DFT results

## SrZn₂O₃ (Cmc2₁)
HSEsol results
calculated direct band gap: 3.29 eV
crystallographic density D_x: 5.33 g/cm³
energy relative to competing phases: 20 meV per atom

## GeSiON₂ (Cm)
HSE06 results
calculated direct band gap: 5.26 eV
calculated band-gap energy (incl. SOC): 5.26 eV

## LiCu₃TiTe₄ (P4̄3m)
HSE06 results
calculated direct band gap: 2.09 eV
calculated band-gap energy (incl. SOC): 1.63 eV
measured: band gap 1.34 eV (powder, diffuse reflectance)

## SrAl2O4 (P63)
HSE06 results
calculated direct band gap: 5.83 eV
calculated band-gap energy (incl. SOC): 5.83 eV
measured: SrAl2O4 (P21): band gap 6.5 eV, optical gap 6.5 eV (onset of fundamental absorption in VUV spectra)

## cubic CdIn₂S₄
HSE06 results
calculated direct band gap: 2.43 eV
calculated band-gap energy (incl. SOC): 2.29 eV
measured: smallest direct gap 2.62 eV (300 K, absorption), band gap 2.3 eV (spinel)

## Cu₂GeSeS₂ (Cc)
HSE06 results
calculated direct band gap: 1.05 eV
calculated band-gap energy (incl. SOC): 1.05 eV

## Ca₂InCl₅ (P2₁/c)
HSE06 results
calculated direct band gap: 4.17 eV

## pyrochlore Sc₂Si₂O₇ (Fd3̄m)
HSE06 results
calculated direct band gap: 5.75 eV

## ZnCN₂ (R3̄m)
HSE06 results
calculated direct band gap: 4.76 eV

## AlSe (R3m)
HSE06 results
calculated direct band gap: 2.94 eV
calculated band-gap energy (incl. SOC): 1.84 eV

## SrYSi₄N₇ (P6₃mc)
HSE06 results
calculated direct band gap: 4.36 eV
crystallographic density D_x: 4.20 g/cm³
energy relative to competing phases: -1 meV per atom

## LiC₅H₃O₄N₂·H₂O (P1)
HSE06 results
calculated direct band gap: 4.38 eV
crystallographic density D_x: 1.54 g/cm³
energy relative to competing phases: 82 meV per atom

## Dy₂CdS₄ (Fd3̄m)
HSE06 results
remark: 4f levels left out
calculated direct band gap: 2.03 eV
calculated band-gap energy (incl. SOC): 1.98 eV
measured: band gap 2.5 eV (spinel, another study gives 1.20 eV), band gap 2.5 eV (spinel)

## TiSn₂O₆ (P4₂/mnm)
HSE06 results
calculated direct band gap: 3.58 eV
calculated band-gap energy (incl. SOC): 3.58 eV
crystallographic density D_x: 6.15 g/cm³
energy relative to competing phases: 39 meV per atom

## MgZn₄O₅ (P3m1)
HSE06 results
calculated direct band gap: 2.72 eV
measured: Zn0.8Mg0.2O (alloy, Fm-3m): smallest direct gap 4.73 eV (film, abstract says band gap)

## Ag₂ZnSnSe₃S (Cm)
HSE06+D3 results
calculated direct band gap: 0.87 eV
calculated band-gap energy (incl. SOC): 0.84 eV
crystallographic density D_x: 5.68 g/cm³
energy relative to competing phases: 48 meV per atom

## Ca₂ZrO₄ (Pbam)
HSE06 results
calculated direct band gap: 5.51 eV
calculated band-gap energy (incl. SOC): 5.51 eV
crystallographic density D_x: 4.22 g/cm³
energy relative to competing phases: -8 meV per atom

## ZrTeSe (P2₁/m)
HSE06 results
calculated direct band gap: 0.47 eV

## defect chalcopyrite ZnIn₂Te₄
HSE06 results
calculated direct band gap: 1.72 eV
calculated band-gap energy (incl. SOC): 1.41 eV
measured: smallest direct gap 1.87 eV (reflectivity), band gap 1.4 eV (roughly, a direct gap, at an unstated temperature, by optical absorption)

## K₂Re₃S₆ (C2/c)
HSE06 results
calculated direct band gap: 2.24 eV
calculated band-gap energy (incl. SOC): 2.18 eV

## BaSr₂SiO₅ (I4/mcm)
HSE06 results
calculated direct band gap: 5.43 eV

## LiCd2InS4 (Cm)
HSE06 results
calculated direct band gap: 2.36 eV
calculated band-gap energy (incl. SOC): 2.35 eV
crystallographic density D_x: 4.06 g/cm³
energy relative to competing phases: 22 meV per atom

## CuMg₂GaS₄ (I4̄2m)
HSE06 results
calculated direct band gap: 3.00 eV

## SrInI₃ (Cmcm)
HSE06 results
calculated direct band gap: 3.72 eV
calculated band-gap energy (incl. SOC): 3.38 eV